Simulation summary

When WC-type hafnium monosulfide is calculated with PET-OMAD-S (machine-learned potential) (remark: without LO-TO splitting), the highest optical phonon frequency at Γ is 323 cm-1.
We ran PBEsol on trigonal hafnium titanium carbide (HfTi2C3) [P-3m1] and found that its ρ is 8.035 g/cm³, its average nearest-neighbor distance is 2.190 Å, its lattice constant a is 3.121 Å, its unit-cell parameter c is 7.603 Å and its ⟨dNN⟩ (Ti site, 6-fold coordination) is 2.176 Å.
We ran SevenNet-l3i5 (machine-learned potential) on CaZn2Sb2 [P-3m1] and found that its cell volume per atom is 26.2 A^3/atom. Experiment gives it a volume of 25.50 Å³/atom (diffraction).
When NiB [Cmcm] is calculated with LDA, the mean density of states in a window of roughly ±0.2 eV centred on EF is 0.274 states/eV per atom and the Fermi-surface average of vF is 4.892 10⁵ m/s.